DFT results

According to r2SCAN+rVV10, KNaLa2O4 (Pmma, no. 51) has a heat of formation of -2.9 eV atom⁻¹.

At the an optimally tuned hybrid level, NaClO4·H2O (Pna21, no. 33) shows a calculated energy band gap of 11.0 eV.

According to r2SCAN, TcAsP3 (P-1, no. 2) has a net magnetic moment μ of 0.0 Bohr magnetons per atom.

According to r2SCAN, ZnAl2TiN4 (P3m1, no. 156) has a net magnetic moment μ of 0.0 Bohr magnetons per atom.

According to PBE, KCdSb (P63/mmc, no. 194) has a V/N of 36 A^3/atom.

According to r2SCAN+rVV10, TlCuS (P4/nmm) has a shear modulus of elasticity of 12.4 GPa and a tensile modulus of 33.4 GPa.

Experiment gives ThSiO4 (I41/amd) a volume of 13.45 Å³/atom (diffraction). At the r2SCAN level, alpha-thorium silicate shows a V/N of 13 A^3/atom.

At the PBE level, YCu2BeSi (I4mm, no. 107) shows a density ρ of 5.61 g/cm^3, an energy above the lowest-energy combination of other phases of 53 meV/atom, a cohesive energy of 4.31 eV atom⁻¹ and a density of states at the Fermi level of 0.39 per eV per atom.

At the PBE level, VWMn2 (Fm-3m, no. 225) shows a V/N of 13 A^3/atom.

According to r2SCAN, rubidium metaphosphate (Pbcm, no. 57) has a density ρ of 3.50 g/cm^3, an energy above the lowest-energy combination of other phases of 36 meV/atom and a cohesive energy of 4.94 eV atom⁻¹.

According to r2SCAN, LaPd5Au2 (P4/mmm) has a net magnetic moment μ of 0.0 Bohr magnetons per atom.

At the r2SCAN+rVV10 level, CsFeWCl7 (P42/mmc, no. 131) shows a density ρ of 4.10 g/cm^3, an energy above the lowest-energy combination of other phases of 37 meV/atom and a cohesive energy of 3.72 eV atom⁻¹.

According to r2SCAN+rVV10, Li2PtTe (F-43m, no. 216) has a calculated energy band gap of 0.0 eV.

At the r2SCAN level, MnFePd2Pt (I41/amd) shows a largest atomic magnetic moment of 4.00 μB, a saturation magnetization of 0.00 T, a Fermi-level spin polarization magnitude of 0.0 % and an energy by which FM order is favored over the best competing order of -82.9 meV per magnetic atom.

According to G₀W₀@r2SCAN, thallium bismuth telluride (R-3m, no. 166) (start: r²SCAN) has a minimum direct gap from r²SCAN-based G₀W₀ of 0.77 eV and an Eg,dir − Eg (G0W0 on r2SCAN) of 0.00 eV.

According to r2SCAN, Os2Al3 (I4/mmm) has a compression modulus of 220 GPa.

In experiments on Cu2CoO3 (Pmmn), the volume is 9.98 Å³/atom (diffraction). At the r2SCAN level, Cu2CoO3 (Cmc21) shows a V/N of 11 A^3/atom.

At the r2SCAN level, ScIn3 (I4/mmm, no. 139) shows a net magnetic moment μ of 0.0 Bohr magnetons per atom.

According to r2SCAN, Mn2Ga3 (I4/mmm) has a net magnetic moment μ of 0.0 Bohr magnetons per atom.

At the r2SCAN level, Eu2PI (R-3m, no. 166) shows a net magnetic moment μ of 3.5 Bohr magnetons per atom.

According to r2SCAN, Ba2NiTiO6 (R-3m, no. 166) has a V/N of 13 A^3/atom.

According to HSE06, NaLiBe2N2 (I4/mcm, no. 140) has a net magnetic moment μ of 0.0 Bohr magnetons per atom.

According to r2SCAN+D4, S18Cl2 (C2) has a heat of formation of 0.0 eV atom⁻¹.

In experiments on H6Si2O (P212121), the volume is 13.08 Å³/atom (diffraction). According to r2SCAN+D4, H6Si2O (P21, no. 4) has a V/N of 12 A^3/atom.

According to r2SCAN+U, LiFeSiO4 (I-4) has a calculated energy band gap of 3.2 eV.

At the PBEsol+DMFT at 600 K level, Li2MnCl4 (Fd-3m) (double counting: following, kelvin: 600) shows a percentage of magnetic-ion-derived states at the poorer edge of the DMFT gap Eg, reported as 0 if Eg is zero or set by a wide band of 48 % and a DMFT average long-lived local moment per Mn atom of 4.9 μB.

In experiments on I (Cmce), the volume is 42.63 Å³/atom (diffraction). At the PBE level, iodine (P3121, no. 152) shows a V/N of 48 A^3/atom.

According to r2SCAN, CuFe2O2F4 (P42/mnm, no. 136) has a density ρ of 4.80 g/cm^3, an energy above the lowest-energy combination of other phases of 46 meV/atom and a cohesive energy of 4.48 eV atom⁻¹.

At the HSE06 level, Rb3LaCl6 (R-3c, no. 167) shows a net magnetic moment μ of 0.0 Bohr magnetons per atom.

At the r2SCAN level, K2Hf4O9 (R-3m, no. 166) shows a heat of formation of -3.3 eV atom⁻¹.

At the r2SCAN+rVV10 level, Fe2ZnP2 (P-4m2, no. 115) shows a density ρ of 5.00 g/cm^3, an energy above the lowest-energy combination of other phases of 200 meV/atom, a cohesive energy of 3.91 eV atom⁻¹ and a density of states at the Fermi level of 0.09 per eV per atom.

According to r2SCAN, La5RhTe4 (R-3m, no. 166) has a V/N of 33 A^3/atom.